LaAuSn in P6₃mc, hexagonal; hybrid DFT (HSE06) (remark: doubtful: the average over energy may be far from the value at the Fermi level itself, and can even change the other way); average DOS within approximately ±0.2 eV of the Fermi level 0.202 states/eV per atom
ordered Ni₄Sn₀.₅Ge₀.₅ in C2/m, monoclinic; DFT (PBEsol) (remark: doubtful); average DOS within approximately ±0.2 eV of the Fermi level 1.110 states/eV per atom
LiZn₂GaAl in I-4m2, tetragonal; vdW-DF-C09; average DOS within approximately ±0.2 eV of the Fermi level 0.365 states/eV per atom
LaYGaIn in F-43m; DFT (r2SCAN); average DOS within approximately ±0.2 eV of the Fermi level 0.468 states/eV per atom; average Fermi velocity 4.994 10⁵ m/s; direction-averaged Drude plasma frequency 3.877 eV; bulk resistivity × MFP, directional mean 21.89 10⁻¹⁶ Ω m²
ZrPt₂SSe₅ in P3m1, trigonal; HSE06+D3(BJ); average DOS within approximately ±0.2 eV of the Fermi level 0.097 states/eV per atom; G_VRH 43.81 GPa; E_VRH 105.6 GPa; elastic stiffness constant C11 182.5 GPa; elastic stiffness constant C12 47.94 GPa; elastic stiffness constant C13 27.30 GPa
W₂Ru₃Ir₃ in P-6m2, hexagonal; DFT (PBEsol); average DOS within approximately ±0.2 eV of the Fermi level 0.503 states/eV per atom; G_VRH 225.3 GPa; E_VRH 561.4 GPa; elastic stiffness constant C11 675.6 GPa; elastic stiffness constant C12 212.8 GPa; elastic stiffness constant C13 198.1 GPa
ZnNiP in I4/mmm, tetragonal, on the lattice of MgNiP; WC; average DOS within approximately ±0.2 eV of the Fermi level 0.399 states/eV per atom
L21 MnPd₂In, at 2.5 GPa; DFT (r2SCAN); average DOS within approximately ±0.2 eV of the Fermi level 0.405 states/eV per atom; average Fermi velocity 8.575 10⁵ m/s; spin polarisation near the Fermi level -17.68 %; largest single-site spin moment (m_max) 4.283 Bohr magnetons [expt.: MnPd2In (Fm-3m) at ambient pressure: ordered moment = 4.3 μB (powder, for Mn, neutron diffraction)]
ordered Sn₀.₅Ge₀.₁₂₅Si₀.₃₇₅ in R3m, rhombohedral, +6.75% shear strain between [1-100] and [0001]; optB86b-vdW; average DOS within approximately ±0.2 eV of the Fermi level 0.221 states/eV per atom; energy relative to the unstrained structure 9.312 meV atom⁻¹; shear stress σ_s 1.626 GPa
tetragonal Fe₂B, at 16 GPa; v2-sregTM; average DOS within approximately ±0.2 eV of the Fermi level 0.627 states/eV per atom; spin polarisation near the Fermi level -14.74 %; largest single-site spin moment (m_max) 1.986 Bohr magnetons [expt.: Fe2B (tetragonal CuAl2-type, I4/mcm) at ambient pressure: ordered moment = 1.9 μB (for Fe)]
La₂PtAg in P4/mmm, tetragonal; PBEsol+SOC; average DOS within approximately ±0.2 eV of the Fermi level 0.994 states/eV per atom; average Fermi velocity 3.948 10⁵ m/s
Cr3MnAl2 in P4mm; rSCAN; average DOS within approximately ±0.2 eV of the Fermi level 0.616 states/eV per atom